crystal; symmetry; case; functional; remark; result; measured
NaLi4NBr2; R-3m; -; HSE06; -; "calculated largest Eg near the Fermi energy 2.519 eV; calculated E_gap (HOMO-LUMO) 2.519 eV"; -
ordered InP₀.₇₅As₀.₂₅; P4̄m2; neutral indium vacancy (next to 4 P), 32-atom supercell; r²SCANh; doubtful: the moment doesn't fit the electron count, so bands are partly filled on this k-mesh; "calculated largest Eg near the Fermi energy 0.618 eV; calculated E_gap (HOMO-LUMO) 0.000 eV; net spin magnetic moment per cell 0.750 μ_B; maximum local spin moment 0.128 μ_B"; -
2H-SnS2; P-3m1; Ir substituting for Sn, 1 in 9; r²SCAN; doubtful: a missing or small moment may come from starting with too little spin, or none; "calculated largest Eg near the Fermi energy 1.686 eV; calculated E_gap (HOMO-LUMO) 0.000 eV"; undoped SnS2 (2H polytype, hexagonal layered, P-3m1): band gap = 2.48 eV (single crystal, 0 K, FTIR optical absorption)
Mg4CdTe5; Cm; neutral Mg vacancy (site 3 of 4), 30-atom cell; PBEsol+D3(BJ); -; "calculated largest Eg near the Fermi energy 1.548 eV; calculated E_gap (HOMO-LUMO) 0.000 eV"; -
ordered Cd₀.₆₂₅Hg₀.₃₇₅S₀.₅Se₀.₅; R3m; -; B3LYP; -; "calculated largest Eg near the Fermi energy 0.911 eV; calculated E_gap (HOMO-LUMO) 0.911 eV"; -
FrPbF3; R3c; In substituting for Pb, 1 in 6; DD-r²SCANH; doubtful; calculated largest Eg near the Fermi energy 2.532 eV; -
ordered Hf₀.₆Zr₀.₄Se₂; -; sheet; HSE06; -; "calculated largest Eg near the Fermi energy 1.069 eV; calculated E_gap (HOMO-LUMO) 1.069 eV"; -
ordered In₀.₂₅Ga₀.₇₅As₀.₇₅Sb₀.₂₅; P3m1; -; r²SCAN0+SOC; -; "calculated largest Eg near the Fermi energy 0.787 eV; calculated E_gap (HOMO-LUMO) 0.787 eV"; -
ordered ZnS₀.₂₅Se₀.₅Te₀.₂₅; Cm; chlorine at the sulfur position, sublattice concentration 1/4; HSE06; -; "calculated largest Eg near the Fermi energy 1.978 eV; calculated E_gap (HOMO-LUMO) 0.000 eV"; -
BaP₃; C2/m; tin at the phosphorus position (3-fold site), sublattice concentration 1/24; r²SCAN+rVV10; doubtful: the moment doesn't fit the electron count, so bands are partly filled on this k-mesh; "calculated largest Eg near the Fermi energy 0.429 eV; calculated E_gap (HOMO-LUMO) 0.000 eV"; -
B₆P₅As; Cm; -; HSE06; -; "calculated largest Eg near the Fermi energy 1.902 eV; calculated E_gap (HOMO-LUMO) 1.902 eV"; -
MgSc2SnN4; Pmm2; neutral Sn vacancy, 32-atom cell; HSE06; doubtful: the run may have ended in a false, metastable or unconverged electronic or spin state; "calculated largest Eg near the Fermi energy 1.170 eV; net spin magnetic moment per cell 4 μ_B; maximum local spin moment 1.137 μ_B"; -
Sr2GeO4; P21/c; -; HSE06; -; "calculated largest Eg near the Fermi energy 5.489 eV; calculated E_gap (HOMO-LUMO) 5.489 eV"; -
TiV₃O₈; Pm; chromium at the vanadium position (site 1 of 3), sublattice concentration 1/6; r²SCAN; -; "calculated largest Eg near the Fermi energy 1.269 eV; calculated E_gap (HOMO-LUMO) 0.676 eV"; -
Hf₃SnO₈; P2; bismuth at the hafnium position (site 1 of 3), sublattice concentration 1/6; r²SCANh; -; "calculated largest Eg near the Fermi energy 2.496 eV; calculated E_gap (HOMO-LUMO) 0.749 eV; net spin magnetic moment per cell 1 μ_B; maximum local spin moment 0.165 μ_B"; -
In2Sn3S7; P21/m; neutral Sn vacancy (site 2 of 3), 48-atom cell; HSE06; -; "calculated largest Eg near the Fermi energy 0.665 eV; calculated E_gap (HOMO-LUMO) 0.665 eV"; -
WMo3S3Te5; Pm; -; HSE06; -; "calculated largest Eg near the Fermi energy 1.087 eV; calculated E_gap (HOMO-LUMO) 1.087 eV"; -
ordered Sc₀.₅In₀.₂₅Al₀.₂₅N; Cmmm; cadmium at the scandium position, sublattice concentration 1/8; LDA; -; "calculated largest Eg near the Fermi energy 1.177 eV; calculated E_gap (HOMO-LUMO) 0.000 eV"; -
RbAgO₂; C2/c; nitrogen at the oxygen position, sublattice concentration 1/16; HSE06; -; "calculated largest Eg near the Fermi energy 2.940 eV; calculated E_gap (HOMO-LUMO) 2.940 eV; net spin magnetic moment per cell 1 μ_B; maximum local spin moment 0.839 μ_B"; -
ordered Mg₀.₄Cd₀.₂Zn₀.₄O; R3̄m; -; HSE06; -; "calculated largest Eg near the Fermi energy 3.215 eV; calculated E_gap (HOMO-LUMO) 3.215 eV"; -
MgGeP2; I-42d; Ag substituting for Ge, 12.5% Ag; DD-r²SCANH; doubtful: the moment doesn't fit the electron count, so bands are partly filled on this k-mesh; "calculated largest Eg near the Fermi energy 1.612 eV; calculated E_gap (HOMO-LUMO) 0.000 eV; net spin magnetic moment per cell 0.501 μ_B; maximum local spin moment 0.056 μ_B"; undoped MgGeP2 (sphalerite, F-43m): band gap = 2.0 eV
Hf₂ZrSnSe₈; P3m1; -; rVV10; -; "calculated largest Eg near the Fermi energy 0.268 eV; calculated E_gap (HOMO-LUMO) 0.268 eV"; -
SrCaZnAs₂; Cmc2₁; antimony at the arsenic position (6-fold site), sublattice concentration 1/12; HSE06; -; "calculated largest Eg near the Fermi energy 1.316 eV; calculated E_gap (HOMO-LUMO) 1.316 eV"; -
ordered KNaS₀.₅Se₀.₅; P4mm; neutral selenium vacancy, 48-atom supercell; OFR2; -; "calculated largest Eg near the Fermi energy 1.669 eV; calculated E_gap (HOMO-LUMO) 1.045 eV"; -